{"formula": "Sc3GeN", "sg": "Pm-3m", "xc": "HSE12", "density of states within about 0.2 eV of the Fermi level [states/eV per atom]": 0.426, "shear modulus (Hill average) [GPa]": 92.31, "Young's modulus (Hill average) [GPa]": 223.2, "elastic constant C11 [GPa]": 267.1, "elastic constant C12 [GPa]": 58.24, "elastic constant C44 [GPa]": 85.01}
{"formula": "SnC2O4", "sg": "C2/c", "case": "-1.5% biaxial strain in the (001) plane, other dimensions held", "xc": "rev-vdW-DF2", "remark": "doubtful", "mean electron mass [electron masses]": 4.03}
{"formula": "AgCuF6", "sg": "P312", "case": "+1.2% shear strain between [1-100] and [0001]", "xc": "rSCAN", "calculated band gap [eV]": 0.00}
{"formula": "VZr2SSe5", "sg": "Cm", "xc": "HSE06+D3(BJ)", "largest spin moment on one atom [μB]": 1.716}
{"formula": "InAl₂As₃", "sg": "Cc", "xc": "HSE", "energy of formation [eV per atom]": -0.55}
{"formula": "MoNi₂", "sg": "P6/mmm", "xc": "LDA", "density of states within about 0.2 eV of the Fermi level [states/eV per atom]": 0.901, "mean Fermi velocity [10⁵ m/s]": 3.881}
{"formula": "Ni₄FeAl₅", "sg": "P4/mmm", "xc": "MACE-MPA-0 (machine-learned potential)", "elastic constant C44 [GPa]": 122.6, "Poisson's ratio (Hill average)": 0.298, "longitudinal speed of sound in a polycrystal [km/s]": 6.871, "transverse speed of sound in a polycrystal [km/s]": 3.687, "elastic Debye temperature [K]": 536.5}
{"formula": "YPd₄Cu₂In", "sg": "R3̄m", "xc": "PET-OMAD-S (machine-learned potential)", "lowest optical phonon at the zone centre (negative if imaginary) [cm⁻¹]": 46.57}
{"formula": "Ag₇In", "sg": "Fm3̄m", "xc": "PET-OMat-S (machine-learned potential)", "longitudinal speed of sound in a polycrystal [km/s]": 3.389, "transverse speed of sound in a polycrystal [km/s]": 1.472, "elastic Debye temperature [K]": 187.5}
{"formula": "LaHfSbO₆", "sg": "P312", "case": "+1% (112̄0) biaxial strain", "xc": "BLYP", "energy relative to the unstrained cell [meV/atom]": 1.633, "mean in-plane stress, positive in tension [GPa]": 1.661}
{"formula": "CoAg₆", "sg": "R3̄m", "xc": "r²SCAN", "net moment [μB per atom]": 0.27}
{"formula": "Sc₂AuIn₈", "sg": "P4/mmm", "xc": "HSE", "calculated band gap [eV]": 0.00}
{"formula": "Gd₄SnPTe₂", "sg": "Cmmm", "case": "ordered P2/m structure with 62% unlike-atom pairs", "xc": "PET-OMat-S (machine-learned potential)", "volume [Å³ per atom]": 28.8}
{"formula": "Bi₃SbS₃", "sg": "P2₁/m", "xc": "r²SCAN", "shortest distance from Sb to its first shell of neighbours [Å]": 2.954, "longest distance from Sb to its first shell of neighbours [Å]": 3.365}
{"formula": "In₅AlN₆", "sg": "Pm", "xc": "vdW-DF", "remark": "doubtful: it includes the strain energy of another functional's geometry", "energy of formation [eV per atom]": -0.21}
{"formula": "LuSc₂InN₄", "sg": "P2/m", "xc": "GGA-PBEsol", "bulk modulus [GPa]": 196}
{"formula": "SmTi₂FeN", "sg": "P4/mmm", "case": "pressurized to 3 GPa", "xc": "GGA-PBEsol", "net moment [μB per atom]": 1.40}
{"formula": "L12 FePt₃", "sg": "Pm3̄m", "case": "-1.6% (001) biaxial strain", "xc": "r²SCAN", "remark": "not the ground state", "net moment [μB per atom]": 1.24, "expt.": "unstrained FePt3 (disordered fcc, Fm-3m): saturation moment per atom 1 μB (disordered by cold working, low temperature)"}
{"formula": "KScTe₂", "sg": "P6₃/mmc", "xc": "SevenNet-0 (machine-learned potential)", "lowest optical phonon at the zone centre (negative if imaginary) [cm⁻¹]": 24.20}
{"formula": "C₂₈H₂₆N₄S₄", "sg": "P1̄", "case": "pressurized to 4.5 GPa", "xc": "r²SCAN+D3(BJ)", "remark": "without LO-TO splitting", "top optical phonon [cm⁻¹]": 3159}
{"formula": "AgBi₂PSe₂", "sg": "I4̄m2", "xc": "GGA-PBEsol", "density of states within about 0.2 eV of the Fermi level [states/eV per atom]": 0.320}
{"formula": "CsYHgSe₃", "sg": "Cmcm", "case": "-0.75% axial strain in the [010] direction", "xc": "GGA-PBEsol", "volume [Å³ per atom]": 30.4, "expt.": "unstrained CsYHgSe3 (Cmcm): volume 30.65 Å³/atom (153 K, diffraction)"}
{"formula": "Zr₃S₄Te₂", "sg": "P3m1", "case": "pressurized to 3 GPa", "xc": "HSE06+D3(BJ)", "calculated band gap [eV]": 0.00}
{"formula": "ordered Sr₀.₅Ca₀.₅O₂", "sg": "C2/m", "xc": "MACE-MPA-0 (machine-learned potential)", "remark": "doubtful: it relaxed to a cell whose proportions differ from the given one's by over 8%", "energy of formation [eV per atom]": -2.09}
{"formula": "CoPtNi", "sg": "P3m1", "case": "+3% biaxial (112̄0) strain at constant perpendicular cell length", "xc": "GGA-PBEsol", "net moment [μB per atom]": 0.93}
{"formula": "RhPd₈", "sg": "I4/mmm", "xc": "PET-OMAD-S (machine-learned potential)", "shear modulus (Hill average) [GPa]": 48.27, "Young's modulus (Hill average) [GPa]": 134.4, "elastic constant C11 [GPa]": 291.7, "elastic constant C12 [GPa]": 141.1, "elastic constant C13 [GPa]": 192.4, "elastic constant C33 [GPa]": 239.8}
{"formula": "ordered Ba₀.₅Sr₀.₅In₂O₄", "sg": "Pm", "case": "pressurized to 12 GPa", "xc": "r²SCAN", "volume [Å³ per atom]": 14.0}
{"formula": "AgFeSnSe₄", "sg": "Imma", "case": "+2% biaxial (001) strain at constant perpendicular cell length", "xc": "HSE", "largest spin moment on one atom [μB]": 1.425}
{"formula": "KIn2TiCl6", "sg": "R3", "xc": "PET-OMat-S (machine-learned potential)", "energy of formation [eV per atom]": -1.53}
{"formula": "Co₂Ag₂CuRh", "sg": "C2/m", "xc": "GGA-PBEsol", "volume [Å³ per atom]": 13.4}
{"formula": "Co₂FeSi", "sg": "Fm3̄m", "xc": "GGA-PBEsol", "lattice constant a [Å]": 5.543, "density [g/cm³]": 7.869, "mean distance to the nearest neighbour [Å]": 2.400, "expt.": "a = 5.64 Å (Heusler)"}
{"formula": "Al₃Se₂S", "sg": "P3m1", "xc": "PET-OMat-S+D3(BJ) (machine-learned potential)", "volume [Å³ per atom]": 23.4}